DFT results

Ba₃In₂Bi₄ intermetallic [C2/m] | DFT-PBEsol | V/N: 37 A^3/atom
zinc tellurite [Pnma] | DFT-r2SCAN | V/N: 12 A^3/atom; vs observed: ZnTeO3 (Pbca): volume = 14.46 Å³/atom (diffraction)
Sc₄SnBi intermetallic [Imma] | DFT-r2SCAN | V/N: 24 A^3/atom
Li2CaI4 [C2/m] | DFT-PBEsol | V/N: 35 A^3/atom